Crystal & Symmetry & Method & B$_0$ [GPa] & observed \\
\hline
Au5Cu2Ni2 & Imm2 & EAM (force field) & 142 & - \\
Ta$_8$Ni & I4/mmm & GGA-PBEsol & 209 & - \\
PtNi$_2$B & Cmcm & PET-OMat-S (machine-learned potential) & 221 & - \\
LiLuS$_2$ & R$\bar{3}$m & HSE & 53 & - \\
Cs$_3$RbPd$_2$Se$_4$ & Cm & GGA-PBEsol & 29 & - \\
V$_3$WCo$_4$Ge$_4$ & Pm & MACE-MPA-0 (machine-learned potential) & 207 & - \\
Ba3SrPt4In8 & Cm & SevenNet-l3i5 (machine-learned potential) & 35 & - \\
InAlPAs & P2221 & PET-OMAD-S (machine-learned potential) & 66 & - \\
SrAs2Se3S & P1 & MACE-MPA-0 (machine-learned potential) & 18 & - \\
Ca3IrIn3Ge2 & P-62m & GGA-PBEsol & 68 & - \\
chalcopyrite-type zinc tin antimonide & - & WC & 48 & bulk modulus 52.6 GPa (polycrystal, from pulse-echo speeds of sound extrapolated to zero porosity) \\
Ba$_7$Sb$_4$O & C2/m & GGA-PBEsol & 24 & - \\
Pt$_5$Ni$_4$ & C2/m & PET-OMat-S (machine-learned potential) & 215 & - \\
In$_2$Al$_3$Sb$_5$ & I$\bar{4}$m2 & PET-MAD-S 1.6 (machine-learned potential) & 47 & - \\
NaRhS2 & P-3m1 & GGA-PBEsol & 74 & - \\
Zr2Nb2Ru & R3m & PET-OMAD-S (machine-learned potential) & 145 & - \\
CsKPdH$_2$ & I4mm & MACE-MPA-0 (machine-learned potential) & 14 & - \\
Co$_4$Ni$_3$Pd & P$\bar{6}$m2 & PET-OMat-S (machine-learned potential) & 183 & - \\
PtCd$_4$ & I4/m & PET-OMat-S (machine-learned potential) & 79 & - \\
Na2NiSe2 & Cmc21 & MACE-MPA-0 (machine-learned potential) & 32 & - \\
Ti2Mn3Te4 & Cm & MACE-MPA-0 (machine-learned potential) & 42 & - \\
ZrHf$_2$SeS$_5$ & Cm & rev-vdW-DF2 & 37 & - \\
Cd5Hg3Te8 & P-4 & GGA-PBEsol & 41 & - \\
V$_2$PdNi & Cmmm & GGA-PBEsol & 225 & - \\